Simulation summary

| formula | space group | system | method | result | measured |
|---|---|---|---|---|---|
| MnO2 | P42nm | +1% uniaxial strain along [110] | PBE+U | direction-averaged hole mass mh (harmonic mean) 1.694 m_e; maximum local spin moment 2.812 μB | unstrained MnO2 (rutile, P42/mnm): ordered moment 2.34 μB (for Mn, neutron scattering) |
| Si clathrate VIII | - | at 1.5 GPa | PBE | direction-averaged hole mass mh (harmonic mean) 0.411 m_e | Si (Fd-3m) at ambient pressure: hole mass 0.537 m_e |